Simulation summary

When Na3La9Gd4Ru4I20 (P1) is calculated with DFT-r2SCAN, the formation energy per atom is -1.32 eV/atom.
When Ni2LaNO5 (P1, No. 1) is calculated with r2SCAN+U, the formation energy per atom is -1.68 eV/atom.
Experiment gives PON (alloy, I-42d) a formation enthalpy of -371.7 kJ/mol (298 K, high-temperature solution calorimetry in sodium molybdate melt). When PON (phosphorus oxynitride) (C2, No. 5) is calculated with DFT-r2SCAN, the formation energy per atom is -1.11 eV/atom.
When TaGa2O3 (P1, No. 1) is calculated with DFT-r2SCAN, the formation energy per atom is -2.04 eV/atom.
When RuMg3O5 (Cmme, No. 67) is calculated with DFT-r2SCAN, the formation energy per atom is -2.34 eV/atom.
We ran DFT-r2SCAN on KCr3Si2O9 (P63/mmc) and found that its formation energy per atom is -2.64 eV/atom.
When PtMg3La3Si2 (P-62m, No. 189) is calculated with DFT-r2SCAN, the formation energy per atom is -0.77 eV/atom.
We ran DFT-HSE06 on LaSbO3 (Pnma, No. 62) and found that its formation energy per atom is -2.15 eV/atom.
When Ta2Zr3Nd (P-3m1, No. 164) is calculated with DFT-r2SCAN, the formation energy per atom is 0.31 eV/atom.
We ran DFT-r2SCAN on Ga2Ge (P2/m, No. 10) and found that its formation energy per atom is 0.07 eV/atom.
As measured, BaCO3 (witherite, Pnma) has a formation enthalpy of -291.3 kcal/mol (single crystal, 298 K). When Ba2C2O6 (C2/m, No. 12) is calculated with DFT-r2SCAN, the formation energy per atom is -1.91 eV/atom.
We ran r2SCAN+rVV10 on RuMn3TiP4 (C2/m, No. 12) and found that its formation energy per atom is -0.70 eV/atom.